Computed values

Ir3CoFe4 (P4/mmm) / r²SCAN / V/N 13.0 Å³ per atom
PbFCl-type lanthanum fluoride selenide (P4/nmm) / r²SCAN / V/N 20.6 Å³ per atom
VGa3O7 (R3m) / r²SCAN / V/N 11.9 Å³ per atom
FeCoBO4 (Pnma) / r²SCAN / V/N 9.1 Å³ per atom
NiVSrAs2 (P4/nmm) / r²SCAN / V/N 19.5 Å³ per atom
MgNaSb (P6_3mc) / r²SCAN / V/N 25.8 Å³ per atom; vs measured: MgNaSb (P4/nmm): volume = 27.57 Å³/atom (diffraction)
Cu7PbSn (P4/nmm) / r²SCAN / V/N 15.6 Å³ per atom
Rb2TiVCl6 (P-3m1) / r2SCAN+U / V/N 27.1 Å³ per atom
Be2V2CN2 (P-3m1) / r2SCAN+rVV10 / V/N 7.8 Å³ per atom
Be2Ir (P4/nmm) / r²SCAN / V/N 10.0 Å³ per atom
Mn2PdTe3 (P-6m2) / r2SCAN+rVV10 / V/N 23.2 Å³ per atom
Rb3YH6 (P21/c) / GGA-PBE / V/N 22.9 Å³ per atom
Ga9Ru3Co2Gd2 (I4/mmm) / r²SCAN / V/N 15.5 Å³ per atom
B2O3 (Cm) / r2SCAN+rVV10 / V/N 9.7 Å³ per atom; vs measured: B2O3 (P3121): volume = 9.05 Å³/atom (diffraction)
Mg2NiRh5B2 (P4/mbm) / r²SCAN / V/N 12.4 Å³ per atom
cobalt(III) phosphate (Pnma) / r²SCAN / V/N 10.9 Å³ per atom